Simulation summary

Formula; Space group; System; observed; Theory; Remark; Result
yttrium orthoaluminate perovskite; -; +2% biaxial strain parallel to (100); -; HSE06; -; theoretical E_g^dir 7.157 eV
Na2GaH5; No. 123; in the unit cell of Na2AlH5; -; N12; -; electron effective mass m* 0.39 mₑ
L10 TiRh; -; [001] axis strained uniaxially by -3%; -; PBEsol; doubtful; elastic strain energy 4.214 meV atom⁻¹
La3Mg4Sc; No. 123; -; -; SevenNet-l3i5 (machine-learned potential); -; bulk modulus B_0 38 GPa
phenacite-type zinc germanate; -; [0001] axis strained uniaxially by -2%; unstrained Zn2GeO4 (R-3): band gap 4.4 eV (powder, diffuse reflectance); PBEsol; -; theoretical bandgap 2.1 eV
MnNiGa; No. 194; -; -; HSE06; -; theoretical bandgap 0.0 eV
MnGeSe4; C2/m; no spin; -; rVV10; -; "density of electronic states g(E) within roughly 0.4 eV on either side of the Fermi level 1.020 states/eV per atom; energy referenced to the solution from a ferromagnetic initial guess 759.2 meV per Mn atom"
TaNb6WC4; No. 156; under 8 GPa; -; HSE06; -; theoretical bandgap 0.0 eV
ordered Sn0.25Ge0.125Si0.625; No. 1; -; -; PET-MAD-S 1.6 (machine-learned potential); -; ΔH_f 0.1 eV/atom
Ni5InP; No. 123; -; -; r2SCAN+rVV10; -; density of electronic states g(E) within roughly 0.2 eV on either side of the Fermi level 0.213 states/eV per atom
SrCaSnGeSe4; P-1; -; -; PBEsol; doubtful: it relaxed to a cell whose proportions differ from the given one's by over 8%; "hole effective mass (harmonic mean over directions) 0.458 mₑ; total energy with respect to the P2/m-ordered phase -13.85 meV atom⁻¹"
V2NbGe2; P4/mbm; -; -; HSE06; -; density of electronic states g(E) within roughly 0.2 eV on either side of the Fermi level 0.515 states/eV per atom
Pt2Ni3B2; No. 12; -; -; LDA; doubtful: it includes the strain energy of another functional's geometry; ΔH_f -0.3 eV/atom
Pd5Ni; C2/m; -; -; HSE06; doubtful: the cell isn't fully relaxed; theoretical bandgap 0.0 eV
GaAl2Sb3; P3m1; P3m1 order with 17% unlike pairs; -; MS-B86bl; doubtful: the differences between the cells may be largely numerical noise or rounding; total energy with respect to the P63mc-ordered phase -0.704 meV atom⁻¹
HoAl2; No. 227; uniaxial ε_[001] = +3.6%, ε_⊥ = 0; unstrained HoAl2 (Fd-3m): saturation moment per atom 3.05 μB; PBEsol; "not the ground state; doubtful: the cells may differ in a second way, such as a distortion that only some of them made, so their differences needn't come from the stated change"; net magnetization 1.2 Bohr magnetons per atom